Crystal	Space group	System	Theory	Remark	Result	measured
trigonal K₂Pb₂Ti₂O₇	P-3	-	r2SCAN meta-GGA	-	energy of formation -2.40 eV per atom	-
hexagonal K₂TaNbTe₄	P-6m2	-	r2SCAN+rVV10	-	density 6.45 g/cm³; energy above competing phases 73 meV/atom; cohesive energy 4.07 eV/atom	-
triclinic CaPbLu₇Al₇O₂₄	P1	-	PBE0	-	volume 10.4 Å³ per atom	-
rhombohedral K₄Bi₂Si₂O₇(CO₃)₂	R-3m	(0001) facet, against: Si	HSE06, as a correction to r2SCAN+rVV10	the crystal distorts in a learned potential	ionisation energy by HSE06 5.67 eV; electron affinity by HSE06 0.55 eV	-
hexagonal Y₂ZnSe₄	P6₃mc	neutral Se monovacancy (VSe)	r2SCAN meta-GGA	-	change of the net moment by a vacancy 0.00 μB	-
Ba2Sc2O5	Cmmm	-	r2SCAN meta-GGA	-	volume 15.6 Å³ per atom	-
Ni(NO3)2	P-1	-	r2SCAN+U+rVV10	-	largest atomic moment 1.71 μB; magnetisation 0.00 T; lead of parallel spins over the best other order -3 meV per magnetic atom	-
LiBaLaWO6	Pc	-	HSE06 hybrid DFT	-	net moment 0.00 μB per atom	-
HP-clinoenstatite magnesium metasilicate	-	-	HSE06 hybrid DFT	-	volume 10.2 Å³ per atom	MgSiO3 (Pbca): volume 10.39 Å³/atom (diffraction)
tetragonal Ba₉Hf₇O₂₁	P4/mmm	-	r2SCAN meta-GGA	-	calculated band gap 0.00 eV	-
rhombohedral KLaS₂ (potassium lanthanum sulfide)	R-3m	-	r2SCAN+rVV10	-	calculated band gap 2.94 eV	KLaS2 (R-3m): band gap 3.82 eV (doped, band edge in photoluminescence excitation)
Hf2RhPdSnAs	R3m	(10-14) surface	r2SCAN meta-GGA	may be polar	surface energy 1.78 J/m²	-
tetragonal MgIn₂SnN₄	I-4	-	DD-r2SCANH with spin-orbit coupling	-	calculated band gap 1.54 eV	-
Co2ZrAl	Fm-3m	-	r2SCAN meta-GGA	-	largest atomic moment 1.26 μB; magnetisation 0.00 T; size of the spin polarisation at Fermi level 0.00 %; lead of parallel spins over the best other order -52 meV per magnetic atom	saturation moment per atom 0.152 μB (L2_1)
NiPdSi	P4/nmm	-	r2SCAN meta-GGA	-	bulk modulus 201 GPa	-
rhombohedral Hf₃Si₂N₆	R-3m	(0001) facet	r2SCAN meta-GGA	on (0001), O next to Si, H to N	energy of H2O's fragments side by side in r2SCAN -1.73 eV	-
β-zinc pyrovanadate	-	-	r2SCANh	-	calculated band gap 3.37 eV	-
hexagonal Hf₃PtB₄	P-6m2	-	r2SCAN meta-GGA	-	bulk modulus 223 GPa	-
cubic Pm₃BiO₆	Ia-3	-	r2SCAN meta-GGA	-	volume 16.8 Å³ per atom	-
monoclinic LiYS₂	C2/m	-	r2SCAN+rVV10	-	net moment 0.00 μB per atom	-
hexagonal WMoSe₂S₂	P-6m2	-	HSE06 hybrid DFT	-	calculated band gap 1.26 eV	WMoSe2S2 (alloy, P63/mmc): optical gap 1.74 eV (nanostructure, UV-Vis absorbance)
tetragonal Ca₇RuO₇	P4/nmm	-	r2SCAN meta-GGA	-	density 3.95 g/cm³; cohesive energy 5.61 eV/atom; states at Fermi level 0.094 per eV per atom	-
orthorhombic AgVMoS₄	Cmcm	-	r2SCAN+rVV10	-	bulk modulus 79 GPa	-
tetragonal Ir₃Si₄	I4₁22	-	DFT (PBEsol)	-	density 11.06 g/cm³; energy above competing phases 127 meV/atom; states at Fermi level 0.56 per eV per atom	Ir3Si4 (Rh3Si4 type, Pnma): density 11.36 g/cm³ (powder, X-ray density)
monoclinic Ta₃W₅Mo₄	C2/m	(221) facet	DFT (PBEsol)	-	work function 4.72 eV	-
Ca3Y2Ge5	Cmcm	-	r2SCAN meta-GGA	-	volume 23.7 Å³ per atom	-
CaIrGe3	Pm-3n	(100) surface	r2SCAN meta-GGA	-	surface energy 0.95 J/m²	-
orthorhombic MgAg₆Al₂	Immm	(101) facet	r2SCAN meta-GGA	-	surface energy 1.07 J/m²	-
orthorhombic SrNdGaO₄	Pna2₁	-	r2SCAN meta-GGA	-	density-of-states mass of the electrons 0.66 mₑ; density-of-states mass of the holes 6.17 mₑ; mean hole mass in r2SCAN 2.15 mₑ; electrons' least distance to the next band, among the states near their edge 0.13 eV; electron mass in the lightest direction 0.56 mₑ; electron mass in the heaviest direction 0.82 mₑ	-
hexagonal Ti₅Si₃B	P6₃/mcm	(10-10) facet	r2SCAN meta-GGA	on (10−10), next to Ti	barrier to splitting gaseous CH4 in r2SCAN 0.38 eV; barrier to splitting adsorbed CH4 in r2SCAN 0.44 eV; transition-state energy for splitting CH4 in r2SCAN 0.38 eV; energy of CH4's fragments side by side in r2SCAN -0.08 eV	-
tetragonal Hf₃Os₂Pd₂	I4/mmm	-	DFT (PBEsol)	-	shear modulus 93 GPa; Young's modulus 243 GPa	-
trigonal SrCu₂GeSe₂S₂	P3₁21	-	r2SCAN meta-GGA	-	density 4.73 g/cm³; energy above competing phases 14 meV/atom; cohesive energy 3.92 eV/atom	-